According to DFT (PBEsol), ordered In₀.₁₂₅Ga₀.₇₅Al₀.₁₂₅N (P4̄2m, #111) ((001) biaxial strain, ε = +2.4%) has a strain energy of 9.366 meV per atom and a mean in-plane stress (negative in compression) of 5.155 GPa.

According to DFT (r2SCAN), an atomically thin sheet of HfSn₂S₃Se₃ has an effective mass of electrons of 0.35 m_0.

At the rSCAN level, ordered Sn₀.₇₅Si₀.₂₅O₂ (Immm, #71) shows a harmonic average of the effective mass of holes over crystal directions of 1.435 m_0.

At the DFT (r2SCAN) level, LaBi₂FeO₆ (R3, #146) (under 10 GPa) shows a lattice parameter along the a axis of 5.873 Å, a unit cell dimension c of 13.63 Å, a volumetric mass density of 8.670 g/cm^3, an average nearest-neighbor distance of 2.103 Å, a shortest Fe–X distance (X in the first shell) of 1.977 Å and a maximum first-shell Fe–neighbour separation r_max of 2.097 Å.

At the DFT (PBEsol) level, SrZrPt₂Bi₂ (R3m, #160) shows a cell volume per atom of 25.2 A^3/atom.

At the PBE+U level, K₅Mn₂FeO₆ (I4̄2d, #122) shows a lattice parameter along the a axis of 8.691 Å and a unit cell dimension c of 14.21 Å.

In the lab, GaAl2N3 (alloy, P63mc) shows a band gap of 4.87 eV (film, optical transmittance and reflectance). At the PBE0@PBE level, GaAl₂N₃ (P3m1, #156) shows a calculated smallest direct gap of 4.943 eV.

At the LAK level, NaLa2FeO6 (R-3) (+2% biaxial strain in the (11-20) plane, other dimensions held) shows a maximum local spin moment of 2.726 Bohr magnetons.